DFT results

Pt2Te3 (#166) / rev-vdW-DF2 / volume: 24.2 Å³ per atom [experimental value: volume = 23.54 Å³/atom (diffraction)]
AuTlSe (#63) / r2SCAN meta-GGA / volume: 29.6 Å³ per atom
LiPd6Pb (P63/mmc) / r2SCAN meta-GGA / volume: 15.8 Å³ per atom
SnP2S7 (#5) / HSE06+D3 / volume: 25.3 Å³ per atom